{"formula": "Cu3AsS4", "sg": "Pmn21", "case": "-0.75% biaxial strain in the (001) plane", "observed": "unstrained Cu3AsS4 (Pmn21): volume 18.37 Å³/atom (diffraction)", "xc": "PBEsol", "mean atomic volume [Å³/atom]": 17.6}
{"formula": "ordered InP0.8As0.2", "sg": "#44", "case": "-3% uniaxial deformation along [010]", "xc": "PBE+D4", "mean atomic volume [Å³/atom]": 26.0}
{"formula": "ordered ZnTe0.75S0.25", "sg": "#215", "xc": "PBEsol", "mean atomic volume [Å³/atom]": 25.6}
{"formula": "LaBiAl2O6", "sg": "#155", "case": "+2% (0001) biaxial strain", "xc": "r²SCAN", "mean atomic volume [Å³/atom]": 11.2}
{"formula": "Pb2BiVO6", "sg": "#123", "observed": "Pb2BiVO6 (Pc): volume 16.36 Å³/atom (diffraction)", "xc": "PBEsol", "remark": "not the ground state", "mean atomic volume [Å³/atom]": 14.0}
{"formula": "Cr3ZnN", "sg": "#221", "xc": "r²SCAN", "remark": "doubtful: a missing or small moment may come from starting with too little spin, or none", "mean atomic volume [Å³/atom]": 10.9}
{"formula": "Hg2STe", "sg": "P3m1", "case": "+1% biaxial strain in the (0001) plane", "xc": "r²SCAN", "mean atomic volume [Å³/atom]": 31.1}
{"formula": "Ga2Al2GeO8", "sg": "#12", "case": "-0.5% uniaxial deformation along [010]", "xc": "PET-MAD-S 1.6 (machine-learned potential)", "mean atomic volume [Å³/atom]": 10.3}
{"formula": "Fe3Co2Pt", "sg": "#123", "xc": "revTPSS", "mean atomic volume [Å³/atom]": 11.9}
{"formula": "ordered CsAg4Te1.5Se1.5", "sg": "#25", "xc": "MACE-MPA-0 (machine-learned potential)", "mean atomic volume [Å³/atom]": 28.4}
{"formula": "Cu3Au-type NbIr3", "observed": "volume 14.72 Å³/atom (diffraction)", "xc": "r²SCAN", "mean atomic volume [Å³/atom]": 14.8}
{"formula": "TiSi3O8", "sg": "C2/m", "xc": "PET-OMAD-S (machine-learned potential)", "mean atomic volume [Å³/atom]": 8.5}
{"formula": "CsAu3PCl", "sg": "#156", "xc": "PET-MAD-S 1.6+D3(BJ) (machine-learned potential)", "remark": "doubtful: it relaxed to a cell whose proportions differ from the given one's by over 8%", "mean atomic volume [Å³/atom]": 28.2}
{"formula": "Au2Cu2InSn", "sg": "#107", "xc": "PBE", "mean atomic volume [Å³/atom]": 18.7}
{"formula": "KScZr2O6", "sg": "#38", "xc": "SevenNet-0 (machine-learned potential)", "mean atomic volume [Å³/atom]": 14.6}
{"formula": "ZnSnO2", "sg": "#6", "xc": "PBE", "mean atomic volume [Å³/atom]": 15.9}
{"formula": "ordered SrZr0.5Ti0.5O3", "sg": "#123", "xc": "MACE-MPA-0 (machine-learned potential)", "mean atomic volume [Å³/atom]": 13.6}
{"formula": "ordered CdSe0.5Te0.5", "sg": "#156", "case": "-2% uniaxial deformation along [1-100]", "xc": "PET-OMAD-S (machine-learned potential)", "mean atomic volume [Å³/atom]": 31.0}
{"formula": "ordered Ba0.5Ca0.5NbO3", "sg": "#123", "xc": "r²SCAN", "mean atomic volume [Å³/atom]": 13.3}
{"formula": "ordered Ba0.5Sr0.5ZrO3", "sg": "#42", "xc": "PET-MAD-S 1.6+D3(BJ) (machine-learned potential)", "remark": "doubtful: the cells may differ in a second way, such as a distortion that only some of them made, so their differences needn't come from the stated change", "mean atomic volume [Å³/atom]": 14.2}
{"formula": "CoZn3Cr8O16", "sg": "#21", "xc": "PBE+U", "mean atomic volume [Å³/atom]": 10.9}
{"formula": "CsCl-type ZrCu", "case": "-0.75% (001) biaxial strain", "xc": "CHGNet 0.3.0 (machine-learned potential)", "mean atomic volume [Å³/atom]": 17.5}
{"formula": "ordered In0.5Al0.5Sb", "sg": "#156", "xc": "PBE+D3", "mean atomic volume [Å³/atom]": 32.7}
{"formula": "Rb3BrI2", "sg": "#123", "xc": "PET-OMAD-S (machine-learned potential)", "mean atomic volume [Å³/atom]": 38.7}